| Compound | Symmetry | System | expt. | Method | Remark | Result |
|---|---|---|---|---|---|---|
| TiP2O6F2 | P-3m1 | - | - | r2SCAN+D3(BJ) | doubtful | hole mass (harmonic mean over directions) 1.912 m_e |
| SiTe2 | Pa-3 | -0.8% uniaxial strain along [111] | - | HSE06 | - | calculated band gap 0.0 eV |
| RbPuCO5 | P63/mmc | - | - | LDA+U | doubtful: it relaxed to a cell whose proportions differ from the given one's by over 8% | volume 14 Å³ per atom |
| L12 Pd3Ti | - | -3% (111) biaxial strain | - | HSEsol | - | calculated band gap 0.0 eV |
| WCrNi | Imma | +2% biaxial strain in the (010) plane | - | PET-MAD-S 1.6 (machine-learned potential) | - | energy relative to the unstrained cell 10.41 meV/atom; mean in-plane stress, positive in tension 6.780 GPa |
| AgScCaTe3 | Cmcm | - | - | PBEsol | - | formation energy -1.0 eV per atom |
| wurtzite InSb | P63mc | at 1 GPa | - | r²SCAN | - | enthalpy relative to the rocksalt structure -144.2 meV/atom |
| GaIn2BNP3 | P1 | +2% (010) biaxial strain | - | r2SCAN0 | - | calculated smallest direct gap 1.545 eV |
| TiLa2MgO6 | R-3 | - | - | G0W0+BSE | doubtful | binding energy of the lowest direct exciton 0.721 eV; energy of the lowest bright exciton 5.152 eV; refractive index at 589 nm with excitons 2.191 |
| CaRb2Se2O8 | R-3m | -1.5% (0001) biaxial strain | - | HSE06 | - | lattice constant a 5.655 Å; lattice constant c 22.05 Å; density 4.053 g/cm³; mean distance to the nearest neighbour 1.866 Å; shortest distance from Ca to its first shell of neighbours 2.516 Å; longest distance from Ca to its first shell of neighbours 2.516 Å |
| ferroelectric orthorhombic HfO2 | - | - | HfO2 (monoclinic, P21/c): smallest direct gap = 5.61 eV (powder, 300 K, diffuse reflectance) | r²SCAN | - | calculated smallest direct gap 5.166 eV |
| Ta2Nb2C5 | Cm | - | - | PET-OMat-S (machine-learned potential) | - | volume 12 Å³ per atom |
| Al3In3P4As2 | P3m1 | - | - | PBEsol | - | mean electron effective mass 0.10 electron masses |
| VO2 | Cmcm | +2.25% (001) biaxial strain | - | mBEEF | doubtful: the cells may be in different spin or electronic states, so their differences needn't come from the stated change | density of states within about 0.4 eV of the Fermi level 0.200 states/eV per atom |
| GaIn3Ir8Fe4 | Pm-3m | keeping the Fe4Co8In3Ga lattice | - | PBEsol | - | density of states within about 0.4 eV of the Fermi level 0.765 states/eV per atom; spin polarisation near the Fermi level -60.39 %; largest spin moment on one atom 2.973 μB |
| B1 YN | - | +1.6% (110) biaxial strain | - | PBEsol | - | lowest optical phonon at the zone centre (negative if imaginary) 125.7 cm⁻¹ |